crystal	symmetry	case	lab value	theory	V/N [Å3/atom]
Mg₂Sc₂N₂SO	I4/mmm, no. 139	-	-	DFT-LDA	12.0
Hf₂TiMnAl₃	P6mm, no. 183	+2% strain applied along the [112̄0] axis	-	DFT (PBEsol)	16.5
Y₆LuScO₂	Fm3̄m, no. 225	-	-	rMS-RPBEl	23.9
Ta₃Nb₃As₃Sb₂P	C2, no. 5	biaxial ε∥ = -0.75%, (001) plane	-	BEEF-vdW	18.5
tantalum carbide (TaC)	P6̄2m, no. 189	-	TaC (Fm-3m): volume 11.04 Å³/atom (diffraction)	r2SCAN meta-GGA	12.1
HfSnS₂Te₂	P3m1, no. 156	+1% strain applied along the [112̄0] axis	-	HSE06+D3(BJ)	25.6
BeHg₇SSe₇	P3m1, no. 156	-	-	r2SCAN meta-GGA	27.6
SrNi₂As₂	I4/mmm, no. 139	biaxial ε∥ = +1.5%, (100) plane	-	OFR2	18.0
scandium(III) selenide (Sc₂Se₃)	Immm, no. 71	-	-	DFT (PBEsol)	23.5
carbon (C)	Fd3̄m, no. 227	-	volume 5.67 Å³/atom (293 K, diffraction)	r2SCAN+D4	5.6
InGa2AlO6	R-3	-	-	DFT (PBEsol)	10.5
ScRuRhGa	F-43m	-	-	PET-OMat-S (machine-learned potential)	15.2